Calculated properties

hybrid DFT (HSE06) predicts that Ta3WCo2 [Fmm2] has a volume of 15 Å³/atom.

PET-MAD-S 1.6 (machine-learned potential) gives SrCaBeP2 [Cmc21] a volume of 22 Å³/atom.

hybrid DFT (HSE06) predicts that V3Cu2 [I4/mmm] (at 6 GPa) has a volume of 12 Å³/atom.

DFT (r2SCAN) predicts that SbNO [P-4] has a volume of 19 Å³/atom.

DFT (LDA) predicts that InPO4 [I41/amd] has a volume of 11 Å³/atom. In experiments on InPO4 (Cmcm), the volume is 11.75 Å³/atom (diffraction).

hybrid DFT (HSE06) gives Ti6IrSb [Pm-3] a volume of 16 Å³/atom.

SevenNet-0 (machine-learned potential) predicts that VFeSb [P63/mmc] (uniaxial strain ε = -3% along [1-100]) (remark: doubtful: the cells may differ in a second way, such as a distortion that only some of them made, so their differences needn't come from the stated change) has a volume of 16 Å³/atom.

DFT (LDA) predicts that HfS3 [P21/m] has a volume of 19 Å³/atom.

PET-OMat-S (machine-learned potential) gives MgHfFe4 [F-43m] a volume of 13 Å³/atom.

GFN1-xTB (tight binding) gives SnSi5 [I-4m2] (uniaxial strain ε = +1.5% along [001]) a volume of 24 Å³/atom.

DFT (LDA) gives VPd2Cu [P4/mmm] a volume of 13 Å³/atom.

hybrid DFT (HSE06) predicts that černýite (Cu2CdSnS4) has a volume of 22 Å³/atom.

optB86b-vdW gives Ta2NbSi3C6 [P3m1] a volume of 12 Å³/atom.

PET-MAD-S 1.6 (machine-learned potential) predicts that V5Ag [Cmmm] has a volume of 14 Å³/atom.

DFT (r2SCAN) gives Cd4HgZnTe6 [P3m1] a volume of 34 Å³/atom.

PET-OMAD-S (machine-learned potential) gives TiSiC2 [P-4m2] (uniaxial strain ε = +1.6% along [100]) a volume of 12 Å³/atom.

DFT (r2SCAN) predicts that V2Sn [I4/mmm] has a volume of 16 Å³/atom.

DFT (r2SCAN) predicts that Ti2PtNiGe2 [R3m] (+1% uniaxial strain along [0001]) has a volume of 16 Å³/atom.

PET-MAD-S 1.6 (machine-learned potential) predicts that TaNbCuAl3 [R3m] (-2% uniaxial strain along [1-100]) has a volume of 15 Å³/atom.

SG4 predicts that LaPt5Al2 [I4/mmm] has a volume of 16 Å³/atom.

BLYP predicts that ScInAl2N4 [P-4m2] (P = 2.5 GPa) has a volume of 13 Å³/atom.

DFT (r2SCAN) gives AgAuSn8 [C222] (+2% biaxial strain in the (100) plane) a volume of 26 Å³/atom.

MACE-MPA-0 (machine-learned potential) predicts that Au3Al [R-3m] has a volume of 18 Å³/atom.

vdW-DF-cx gives HgGaBr [P3m1] a volume of 28 Å³/atom.

DFT-PBEsol gives ordered SnS0.25Te0.75 [R-3m] a volume of 29 Å³/atom.

DFT (LDA) predicts that LiSi [P3m1] has a volume of 16 Å³/atom. Experiment gives LiSi (I41/a) a volume of 15.70 Å³/atom (293 K, diffraction).

DFT-PBEsol gives BaSrPb4Te6 [C2/m] (uniaxial strain ε = -1.2% along [010]) a volume of 35 Å³/atom.

DFT-PBEsol gives Rh5Cd [P4/mmm] (uniaxial strain ε = +1.2% along [110]) a volume of 14 Å³/atom.

rSCAN predicts that Cu3Al5 [P-6m2] has a volume of 14 Å³/atom.

BEEF-vdW gives In2Al2GaP4As [Imm2] a volume of 24 Å³/atom.

SevenNet-0 (machine-learned potential) predicts that Pt3S8 [R-3] (remark: doubtful: it relaxed to a cell whose proportions differ from the given one's by over 8%) has a volume of 18 Å³/atom.

MS1 predicts that Nb2CSi [Pmn21] has a volume of 14 Å³/atom.